First-principles data

Bi2Sb2SeS3Te2, sheet by revPBE → calculated band gap 1.01 eV
zinc-blende SiGe by PBE → bulk modulus K 75 GPa
Sn3GeO8 [#12], uniaxially strained by -4.5% along [100] by PBE → lattice parameter a 9.014 Å, lattice parameter b 6.367 Å, c 4.882 Å, ρ 6.599 g cm⁻³, average nearest-neighbour interatomic distance 1.984 Å, shortest Sn–X distance (X in the first shell) 2.042 Å
Cu2SnO4 [#121] by SevenNet-l3i5 (machine-learned potential) (remark: doubtful: it relaxed to a cell whose proportions differ from the given one's by over 8%) → elastic tensor component C44 8.85 GPa, ν (Hill average) 0.372, polycrystalline longitudinal sound velocity 3.883 km/s, polycrystalline transverse sound velocity 1.753 km/s, elastic Debye temperature θ_D 248.0 K
Cs4Au6S5 [P31m] by PBEsol+D3(BJ) (remark: doubtful: it relaxed to a cell whose proportions differ from the given one's by over 8%) → V/N 27.2 Å³/atom; vs experiment: volume 32.04 Å³/atom (diffraction)
Mn2PBr [#160], external pressure of 6 GPa by r²SCAN → net spin moment 0.40 Bohr magnetons per atom
MgZn4S4Se [#160], (0001) in-plane biaxial strain of +1.2% by PBEsol → harmonic average of the effective mass of holes over crystal directions 0.416 m_e, strain energy E_s 2.282 meV per atom, mean in-plane stress σ_∥ (positive = tensile) 1.604 GPa
In3GaAs4 [#215], at the lattice parameters of In3GaSb4 by LDA → average nearest-neighbour interatomic distance 2.708 Å, avg. NN distance at the As site (4 neighbors) 2.756 Å
PbBeS2 [#140] by LDA → ΔE_f -0.68 eV atom⁻¹
Mg4GeSnO8 [#156] by SevenNet-0 (machine-learned potential) → elastic tensor component C44 36.47 GPa
HfZrNiP [#6] by MACE-MPA-0 (machine-learned potential) → lowest zone-centre optic mode frequency (negative when imaginary) 86.73 1/cm
magnesium monoxide [#225] by r²SCAN (remark: without LO-TO splitting) → highest phonon wavenumber at q = 0 (without LO–TO splitting) 399 1/cm; vs experiment: highest zone-centre phonon 396.5 cm⁻¹ (rocksalt, single crystal, 295 K, infrared reflectance)
Ba3ZrHf2O9 [#123], (001) in-plane biaxial strain of -0.5% by PBEsol → lowest zone-centre optic mode frequency (negative when imaginary) 68.67 1/cm, average ε_∞ 4.796, n_∞ (orientational average) 2.190, n_e − n_o -0.004
HfGeO4 [I41/a], +1.5% uniaxial strain along [110] by HSE06@PBE → calculated band gap 5.84 eV
BaMg14Ga [#38], (010) in-plane biaxial strain of -1% by vdW-DF → mean density of states in a window of roughly ±0.4 eV centred on E_F 0.455 states/eV per atom
Cs2PtC2 [P-3m1], +3% uniaxial strain along [0001] by SCAN (remark: doubtful) → harmonic average of the effective mass of holes over crystal directions 0.453 m_e